DFT results

AuIn2 (space group Fm-3m); GGA-PBE; mean distance to the nearest neighbour: 2.897 Å; lattice constant a: 6.691 Å; mean distance from the In site to its 4 nearest neighbours: 2.897 Å [experiment: a = 6.487 Å (4.2 K)]
MgZn4O5 (space group P3m1), +3% uniaxial strain along [1-100], other dimensions held; GGA-PBEsol; mean distance to the nearest neighbour: 1.994 Å; shortest distance from Zn to its first shell of neighbours: 1.994 Å; longest distance from Zn to its first shell of neighbours: 2.004 Å
PtCrO2 (space group C2/m), +3.6% uniaxial strain along [001], other dimensions held; GGA-PBEsol; mean distance to the nearest neighbour: 2.000 Å; shortest distance from Pt to its first shell of neighbours: 2.064 Å; longest distance from Pt to its first shell of neighbours: 2.064 Å
BiScSe2Te (space group R3m), on the lattice of BiGaSe2Te; PBE+D3(BJ); mean distance to the nearest neighbour: 2.812 Å; mean distance from the Sc site to its 6 nearest neighbours: 2.817 Å
TiNbAl6 (space group C2/m), +2% biaxial strain in the (100) plane, other dimensions held; LDA; mean distance to the nearest neighbour: 2.728 Å; shortest distance from Ti to its first shell of neighbours: 2.720 Å; longest distance from Ti to its first shell of neighbours: 2.889 Å
MoSi3C4 (space group P3m1), +3% shear strain between [11-20] and [1-100]; GGA-PBEsol; mean distance to the nearest neighbour: 1.894 Å; shortest distance from Si to its first shell of neighbours: 1.874 Å; longest distance from Si to its first shell of neighbours: 1.918 Å
BaCo2CN (space group Fmmm), +3% biaxial strain in the (001) plane, other dimensions held; GGA-PBEsol; mean distance to the nearest neighbour: 2.108 Å; shortest distance from Ba to its first shell of neighbours: 3.246 Å; longest distance from Ba to its first shell of neighbours: 3.333 Å
CsCl-type RuSi (space group Pm-3m), +2% biaxial strain in the (001) plane, other dimensions held; GGA-PBE; mean distance to the nearest neighbour: 2.576 Å; shortest distance from Si to its first shell of neighbours: 2.576 Å; longest distance from Si to its first shell of neighbours: 2.576 Å
Ti2SeTe3 (space group P3m1), on the lattice of Mo2SeTe3; PBE+D3(BJ); mean distance to the nearest neighbour: 2.668 Å; mean distance from the Ti site to its 6 nearest neighbours: 2.691 Å
ZnPd5Br2, ultrathin sheet; GGA-PBEsol; mean distance to the nearest neighbour: 2.628 Å; height between the outermost atoms: 7.154 Å; lattice constant a: 3.901 Å; mean distance from the Zn site to its 12 nearest neighbours: 2.709 Å
Ga4PAs3 (space group R3m), +1% biaxial strain in the (0001) plane, other dimensions held; GGA-PBE; mean distance to the nearest neighbour: 2.462 Å; shortest distance from Ga to its first shell of neighbours: 2.396 Å; longest distance from Ga to its first shell of neighbours: 2.497 Å
InAl2GaSe6, ultrathin sheet, +3.6% biaxial strain in its plane; GGA-PBE; mean distance to the nearest neighbour: 2.477 Å; height between the outermost atoms: 6.062 Å; shortest distance from In to its first shell of neighbours: 2.678 Å; longest distance from In to its first shell of neighbours: 2.793 Å
GeZr2SiO8 (space group Cmm2), on the lattice of HfZr2SiO8; GGA-PBE; mean distance to the nearest neighbour: 1.923 Å; mean distance from the Ge site to its 6 nearest neighbours: 1.996 Å
NiAl7 (space group Cmmm), -3% uniaxial strain along [100], other dimensions held; GGA-PBE; mean distance to the nearest neighbour: 2.601 Å; shortest distance from Al to its first shell of neighbours: 2.545 Å; longest distance from Al to its first shell of neighbours: 3.115 Å
Pb2MoWO8 (space group I-4), -3% uniaxial strain along [110], other dimensions held; GGA-PBEsol; mean distance to the nearest neighbour: 1.912 Å; shortest distance from Pb to its first shell of neighbours: 2.531 Å; longest distance from Pb to its first shell of neighbours: 2.611 Å
SrTiO3 (space group R3m), on the lattice of BaTiO3; GGA-PBEsol; mean distance to the nearest neighbour: 2.034 Å; mean distance from the Sr site to its 12 nearest neighbours: 2.838 Å
GeSi2N4 (space group Imma), +2.4% uniaxial strain along [100], other dimensions held; GGA-PBEsol; mean distance to the nearest neighbour: 1.842 Å; shortest distance from Si to its first shell of neighbours: 1.803 Å; longest distance from Si to its first shell of neighbours: 1.937 Å
ZrTiO4 (space group P2/c), +2% biaxial strain in the (010) plane, other dimensions held; GGA-PBEsol; mean distance to the nearest neighbour: 1.972 Å; shortest distance from Zr to its first shell of neighbours: 2.075 Å; longest distance from Zr to its first shell of neighbours: 2.126 Å
ZrSnSe2Te2, ultrathin sheet, +4.8% uniaxial strain along a shortest lattice vector, other dimensions held; GGA-PBEsol; mean distance to the nearest neighbour: 2.797 Å; height between the outermost atoms: 3.597 Å; shortest distance from Sn to its first shell of neighbours: 2.812 Å; longest distance from Sn to its first shell of neighbours: 2.929 Å
FeCoPt2B4 (space group Pm), +1.6% biaxial strain in the (100) plane, other dimensions held; LDA; mean distance to the nearest neighbour: 1.957 Å; shortest distance from B to its first shell of neighbours: 1.820 Å; longest distance from B to its first shell of neighbours: 2.260 Å
CrVO3 (space group R3), on the lattice of TiVO3; GGA-PBE; mean distance to the nearest neighbour: 1.994 Å; mean distance from the Cr site to its 6 nearest neighbours: 2.038 Å
BiGaSe2Te, ultrathin sheet; GGA-PBE; mean distance to the nearest neighbour: 2.787 Å; height between the outermost atoms: 6.958 Å; lattice constant a: 4.044 Å; mean distance from the Ga site to its 6 nearest neighbours: 2.809 Å
Sn3Se2Te (space group I4/mmm), on the lattice of Pb3Se2Te; GGA-PBEsol; mean distance to the nearest neighbour: 3.035 Å; mean distance from the Sn site to its 6 nearest neighbours: 3.114 Å
Al3GaS6 (space group R3), +2.25% uniaxial strain along [0001], other dimensions held; GGA-PBE; mean distance to the nearest neighbour: 2.411 Å; shortest distance from S to its first shell of neighbours: 2.402 Å; longest distance from S to its first shell of neighbours: 2.603 Å
In4AlP5 (space group R3m), on the lattice of In4AlAs5; GGA-PBE; mean distance to the nearest neighbour: 2.608 Å; mean distance from the P site to its 4 nearest neighbours: 2.641 Å
ScAlN2 (space group P3m1), on the lattice of InAlN2; GGA-PBE; mean distance to the nearest neighbour: 1.990 Å; mean distance from the Sc site to its 4 nearest neighbours: 2.108 Å
LiAgSe (space group F-43m), on the lattice of LiAgS; GGA-PBEsol; mean distance to the nearest neighbour: 2.554 Å; mean distance from the Se site to its 8 nearest neighbours: 2.554 Å
La2O2Sb2Se3S, sheet; GGA-PBE; mean distance to the nearest neighbour: 2.530 Å; height between the outermost atoms: 11.29 Å; lattice constant a: 4.080 Å; mean distance from the Sb site to its first shell of neighbours: 2.773 Å
MnFe3Pd2Pt2 (space group P4mm), on the lattice of MnFe3Pd2Ni2; GGA-PBE; mean distance to the nearest neighbour: 2.602 Å; mean distance from the Pt site to its 12 nearest neighbours: 2.637 Å
CrMoN2 (space group P-3m1), -2.25% biaxial strain in the (11-20) plane, other dimensions held; GGA-PBE (remark: doubtful); mean distance to the nearest neighbour: 2.035 Å; shortest distance from Mo to its first shell of neighbours: 2.130 Å; longest distance from Mo to its first shell of neighbours: 2.137 Å
W3Se5S, ultrathin sheet, +1% biaxial strain in its plane; GGA-PBEsol; mean distance to the nearest neighbour: 2.474 Å; height between the outermost atoms: 3.376 Å; shortest distance from S to its first shell of neighbours: 2.401 Å; longest distance from S to its first shell of neighbours: 2.401 Å
PtPdSe4 (space group P21/c), +1% biaxial strain in the (001) plane, other dimensions held; rev-vdW-DF2; mean distance to the nearest neighbour: 2.456 Å; shortest distance from Se to its first shell of neighbours: 2.446 Å; longest distance from Se to its first shell of neighbours: 2.479 Å